CoNi2CuAl4 (space group Pmmm) by r2SCAN+rVV10 → volume 12 Å³/atom
Ti6InSn (space group P-6m2) by HISS → volume 18 Å³/atom
MgSc2SnO6 (space group R3), at 4 GPa by LDA → volume 11 Å³/atom
trigonal Ge$_{3}$S$_{2}$Te (space group P-3m1) by PBEsol → volume 21 Å³/atom
LaPdAl (space group P-6m2) by r2SCAN+SOC → volume 24 Å³/atom
MAX-phase niobium gallium carbide, biaxial ε$_{∥}$ = +0.8%, (10-10) plane by r²SCAN → volume 15 Å³/atom
trigonal VMo$_{3}$Ga$_{2}$C$_{2}$ (space group P3m1) by PBEsol → volume 13 Å³/atom
orthorhombic Ca$_{2}$Pd$_{2}$Cd (space group Immm) by PBEsol → volume 22 Å³/atom
orthorhombic magnesium orthogermanate (space group Imma), under an applied pressure of 16 GPa by rigid-ion Morse (force field) → volume 10 Å³/atom; vs experimental value: Mg2GeO4 (Fd-3m) at ambient pressure: volume 10.01 Å³/atom (diffraction)
monoclinic LaIn$_{2}$BiTe$_{4}$ (space group P2/m), biaxial ε$_{∥}$ = +1.2%, (001) plane by LDA → volume 33 Å³/atom
Ta3Pd2 (space group I4/mmm) by LDA → volume 16 Å³/atom
hexagonal Ti$_{2}$Se (space group P6$_{3}$/mmc) by WC → volume 17 Å³/atom; vs experimental value: Ti2Se (Pnnm): volume 16.46 Å³/atom (diffraction)
cubic Co$_{3}$PtMn$_{4}$ (space group Im-3m) by PET-OMat-S (machine-learned potential) → volume 13 Å³/atom
monoclinic SnGe$_{2}$Te$_{3}$ (space group Cm) by rev-vdW-DF2 → volume 31 Å³/atom
cubic ScPdP (space group F-43m) by PBEsol → volume 17 Å³/atom
hexagonal Zr$_{6}$Ge$_{2}$Al (space group P-62m) by r2SCAN-L → volume 21 Å³/atom
K3TaSeTe3 (space group R3m), +2.4% uniaxial strain along [1-100] by r²SCAN → volume 38 Å³/atom
monoclinic Sb$_{3}$AlNAs$_{3}$ (space group Cm) by HSE06 (remark: doubtful: it relaxed to a cell whose proportions differ from the given one's by over 8%) → volume 26 Å³/atom
AcGaF6 (space group R-3m), at 8 GPa by r2SCAN+D3(BJ)-ATM+SOC → volume 12 Å³/atom
RhPSe (space group P213) by PBEsol → volume 16 Å³/atom
orthorhombic In$_{2}$S$_{2}$Se (space group Imm2) by PBEsol → volume 26 Å³/atom
cubic NaSrAlH$_{6}$ (space group F-43m) by PET-MAD-S 1.6 (machine-learned potential) → volume 11 Å³/atom
monoclinic Mg$_{2}$Cd$_{2}$Hg$_{2}$TeS$_{5}$ (space group C2), +3% uniaxial strain parallel to [010] by MACE-MPA-0 (machine-learned potential) → volume 27 Å³/atom
tetragonal Ag$_{3}$BiS$_{4}$ (space group I-42m) by r2SCAN+D4+SOC → volume 25 Å³/atom